{"formula": "GeZrSi2O8", "sg": "I-4m2", "xc": "PBE0@PBE", "calculated VBM–CBM gap [eV]": 3.57}
{"formula": "CuMgO₆Zn₄", "sg": "P3m1", "case": "at 2 GPa", "xc": "PBE", "magnetization M [μ_B/atom]": 0.04}
{"formula": "C₆Hf₅Nb", "sg": "C2/m", "xc": "r²SCAN", "shortest Hf–neighbor distance in the first coordination shell [Å]": 2.300, "maximum first-shell Hf–neighbour separation r_max [Å]": 2.328}
{"formula": "Ca₂LiO₁₂Ti₄Y", "sg": "I4/mmm", "case": "at 4 GPa", "xc": "LDA", "length of lattice vector a [Å]": 5.342, "lattice parameter c [Å]": 15.09, "ρ_calc [g cm⁻³]": 4.315, "mean nearest-neighbour distance [Å]": 2.029, "avg. NN distance at the Y site (12 neighbors) [Å]": 2.626}
{"formula": "antifluorite Cl₆K₂Sn", "xc": "r²SCAN", "cell volume per atom [Å3/atom]": 28.0, "experimental value": "volume 27.45 Å³/atom (diffraction)"}
{"formula": "ordered NiAs₀.₅Sb₀.₅", "sg": "P6̄m2", "case": "+3% uniaxial strain along [11-20]", "xc": "PBE", "D(E) averaged from about 0.2 eV below to about 0.2 eV above EF [states/eV per atom]": 0.553, "mean carrier speed at the Fermi energy [10⁵ m/s]": 5.669, "ΔE vs. the undeformed cell [meV/atom]": 5.091, "uniaxial normal stress (compression negative) [GPa]": 3.192}
{"formula": "TaNb3As2P2", "sg": "Cm", "case": "+2% biaxial strain in the (001) plane", "xc": "revPBE", "remark": "doubtful", "D(E) averaged from about 0.2 eV below to about 0.2 eV above EF [states/eV per atom]": 0.166}
{"formula": "CuI₆K₂Y", "sg": "Fm3̄m", "xc": "HSE06", "calculated VBM–CBM gap [eV]": 3.28}
{"formula": "3C-CSi", "xc": "Tersoff (force field)", "polycrystalline transverse sound velocity [km s⁻¹]": 7.511, "Debye temperature derived from elastic moduli [K]": 1130, "experimental value": "Debye temperature 1200 K (3C); CSi (phase not stated): transverse speed of sound 7600 m/s (ceramic, 1.8% porosity)"}
{"formula": "ordered Ge₀.₅Si₀.₅O₂", "sg": "Cmmm", "case": "+1% uniaxial strain along [010]", "xc": "GW (G0W0@LDA)", "calculated minimum direct band gap [eV]": 5.370}
{"formula": "InO₆Sr₂V", "sg": "Fm3̄m", "case": "+0.75% shear strain between [110] and [001]", "xc": "r²SCAN", "mean nearest-neighbour distance [Å]": 2.082, "shortest V–neighbor distance in the first coordination shell [Å]": 1.870, "maximum first-shell V–neighbour separation r_max [Å]": 1.870}
{"formula": "Br₆CrRb₃", "sg": "I4/mmm", "case": "at 8 GPa", "xc": "PBEsol", "length of lattice vector a [Å]": 7.377, "lattice parameter c [Å]": 11.04, "ρ_calc [g cm⁻³]": 4.355, "mean nearest-neighbour distance [Å]": 2.574, "shortest Rb–neighbor distance in the first coordination shell [Å]": 3.009, "maximum first-shell Rb–neighbour separation r_max [Å]": 3.087}
{"formula": "Br₄Sb", "sg": "Cmmm", "case": "on the lattice of SbI4", "xc": "PBE", "D(E) averaged from about 0.4 eV below to about 0.4 eV above EF [states/eV per atom]": 0.715}
{"formula": "Ge₅PbSi₃Sn", "sg": "P1", "xc": "MS2", "calculated VBM–CBM gap [eV]": 0.60}
{"formula": "N₂NbZr", "sg": "P6̄m2", "xc": "PET-OMat-S (machine-learned potential)", "cell volume per atom [Å3/atom]": 11.7}
{"formula": "lautite (AsCuS)", "case": "+0.5% biaxial strain in the (010) plane", "xc": "PBE", "calculated VBM–CBM gap [eV]": 0.00}
{"formula": "AlCuF₄", "sg": "Cmmm", "xc": "SevenNet-l3i5+D3(BJ) (machine-learned potential)", "lowest q = 0 optical phonon frequency ν_opt (minus sign if imaginary) [1/cm]": 26.83}
{"formula": "HfMoS₈W₂", "sg": "P3m1", "xc": "PBE+D3(BJ)", "ρ_calc [g cm⁻³]": 6.813, "mean nearest-neighbour distance [Å]": 2.440, "length of lattice vector a [Å]": 3.236, "lattice parameter c [Å]": 24.15, "avg. NN distance at the Hf site (6 neighbors) [Å]": 2.491}
{"formula": "thortveitite-type Ge₂In₂O₇", "xc": "PBEsol", "conduction-band effective mass [m0]": 0.24}
{"formula": "hexagonal Cl₃CsMg", "xc": "r²SCAN", "conduction-band effective mass [m0]": 0.39}
{"formula": "β-N₄Si₃", "case": "started as P63/m", "xc": "LDA", "calculated minimum direct band gap [eV]": 4.270, "experimental value": "N4Si3 (cubic spinel, Fd-3m): band gap 4.8 eV (powder, soft X-ray absorption and emission spectroscopy)"}
{"formula": "GaIn₅N₆", "sg": "P3m1", "case": "+1.5% biaxial strain in the (0001) plane", "xc": "PBEsol", "length of lattice vector a [Å]": 3.531, "lattice parameter c [Å]": 16.77, "ρ_calc [g cm⁻³]": 6.672, "mean nearest-neighbour distance [Å]": 2.114, "shortest N–neighbor distance in the first coordination shell [Å]": 1.934, "maximum first-shell N–neighbour separation r_max [Å]": 2.184}
{"formula": "FeNi₄Pt", "sg": "P3m1", "case": "+1% biaxial strain in the (0001) plane", "xc": "PET-OMat-S (machine-learned potential)", "cell volume per atom [Å3/atom]": 12.2}
{"formula": "Ti3Al5", "sg": "Pmmm", "case": "+1% biaxial strain in the (010) plane", "xc": "PBEsol", "cell volume per atom [Å3/atom]": 15.8}
{"formula": "Mo4SSe7", "sg": "P3m1", "case": "-1% biaxial strain in the (0001) plane", "xc": "PET-OMat-S+D3(BJ) (machine-learned potential)", "ΔE vs. the undeformed cell [meV/atom]": 2.647, "mean in-plane stress (negative in compression) [GPa]": -2.217}
{"formula": "ordered MoSeTe₀.₂₅S₀.₇₅", "sg": "Cm", "xc": "LDA", "remark": "doubtful", "conduction-band effective mass [m0]": 0.58}
{"formula": "Si₂TaV", "sg": "Pmmm", "xc": "PET-MAD-S 1.6 (machine-learned potential)", "remark": "without LO-TO splitting", "highest optical phonon frequency at Γ [1/cm]": 429}
{"formula": "BClN₂Sn", "sg": "I4̄m2", "xc": "PBEsol", "remark": "without LO-TO splitting", "highest optical phonon frequency at Γ [1/cm]": 1628}
{"formula": "α-quartz SiO2", "sg": "P3121", "xc": "HSE06@PBE", "calculated VBM–CBM gap [eV]": 7.53, "experimental value": "band gap 9.0 eV (quartz, approximate)"}
{"formula": "Li2AgPb", "sg": "F-43m", "xc": "r²SCAN", "B0 [GPa]": 46}
{"formula": "Cu₂Sb", "sg": "P4/nmm", "case": "-1% uniaxial strain along [110]", "xc": "r²SCAN", "cell volume per atom [Å3/atom]": 16.1, "experimental value": "unstrained Cu2Sb (P4/nmm): volume 16.28 Å³/atom (diffraction)"}
{"formula": "SSnTe", "sg": "P6̄m2", "xc": "PBE+D3(BJ)", "ΔEf [eV per atom]": -0.11}